First-principles data

When Rb2LiAlF6 [P-3m1] is calculated with r2SCAN, the net magnetic moment μ is 0.0 μB/atom.

When Ga3Pa [#139] is calculated with r2SCAN, the cell volume per atom is 20 Å3/atom.

We ran a Pourbaix diagram (r2SCAN, with tabulated energies of ions and oxides) on Sc4N3S [#166] (pH: 7) and found that its aqueous decomposition free energy ΔG_pbx at 1.23 V and pH 7 is 3.80 eV/atom, its fraction of non-O, non-H atoms dissolved or released as gas at pH 7 and 1.23 V is 50 % and its PBR based on oxygen-containing solid products (pH 7, 1.23 V) is 1.2.

When magnesite (MgCO3) is calculated with HSE06, the calculated bandgap is 7.2 eV.

We ran HSE06 on HgNa2SiTe4 [#121] and found that its calculated Eg (direct) is 0.87 eV.

When Al3Tl4Ge3O12Br [#218] (temperature: 300) is calculated with r2SCAN, the largest principal value of the r2SCAN BTE lattice thermal conductivity tensor at 300 K is 0.83 W/m·K, the isotropic average of the lattice thermal conductivity tensor at 300 K without isotopic disorder (phonon Boltzmann equation, r2SCAN meta-GGA) is 0.83 W/m·K, the 4ph scattering rate Γ_4ph normalised by the total rate for heat-carrying modes at 300 K (BTE with r2SCAN force constants) is 13 % and the Λ50 at 300 K (phonon BTE, r2SCAN) is 1.8 nm.

When HgTe [P3221] is calculated with HSE06, the calculated bandgap is 1.1 eV. Experimentally, HgTe (phase not stated) has a band gap of 0.0 eV (zero-gap material).

We ran r2SCAN+rVV10 with independent particles and HSE06's gap, at long wavelengths on PdCs2I4 [#123] and found that its Δn(ω→0) in the IPA is 0.287 and its static refractive index in the independent-particle approximation is 1.92.

We ran r2SCAN+rVV10 on TiAs2O5 [#9] and found that its ΔEf is -2.0 eV/atom.

When ZnCaSi [#194] is calculated with r2SCAN+rVV10, the calculated density is 3.56 g/cm³, the formation energy with respect to competing phases is -53 meV atom⁻¹, the E_coh per atom is 3.44 eV/atom and the total density of states (TDOS) at EF is 0.13 per eV per atom.

When PbMg3Se [#115] is calculated with r2SCAN+rVV10, the cell volume per atom is 27 Å3/atom.

We ran r2SCAN+rVV10 on ScTlTe2 [#194] and found that its calculated bandgap is 0.2 eV.

We ran r2SCAN on LiAsTe2 [#166] and found that its ion-clamped dielectric constant is 20.28.

We ran r2SCAN on GaIr5Sc2Si2 [#127] and found that its cell volume per atom is 15 Å3/atom.

We ran r2SCAN on AlInTeO6 [#149] and found that its ΔEf is -2.0 eV/atom.

When ordered GaSe0.25S0.75 [#156] is calculated with r2SCAN+rVV10, the ΔEf is -0.7 eV/atom.

We ran r2SCAN+rVV10 on AuRh3Ba2 [#166] and found that its calculated density is 10.45 g/cm³, its E_coh per atom is 4.63 eV/atom and its total density of states (TDOS) at EF is 0.48 per eV per atom.

We ran r2SCAN+rVV10 on HgCs2Cl4 [#62] and found that its net magnetic moment μ is 0.0 μB/atom.

When In2NbS2 [R3m] (wavelength: 633, thickness: 10) is calculated with r2SCAN, the CIELAB a* is 14, the CIE 1976 colour parameter b* is 2, the chroma is 14, the solar-weighted absorptance of a planar surface is 38 %, the luminous transmittance in daylight (10 nm film) is 48 % and the width of the spectral range with hyperbolic behavior is 0.75 eV.

We ran r2SCAN on Zn2SbN3 [#44] and found that its calculated density is 6.31 g/cm³, its formation energy with respect to competing phases is 82 meV atom⁻¹ and its E_coh per atom is 3.25 eV/atom.

When MgHF [#12] is calculated with HSE06 (remark: without LO-TO splitting), the highest phonon wavenumber at q = 0 (without LO–TO splitting) is 1247 cm-1.

When SnSr2Te3 [#44] is calculated with r2SCAN, the net magnetic moment μ is 0.0 μB/atom.

When YSbBr6 [R3] is calculated with HSE06+D3, the ΔEf is -1.4 eV/atom.

We ran r2SCAN on Al2InRbTe4 [#97] and found that its ion-clamped dielectric constant is 8.10.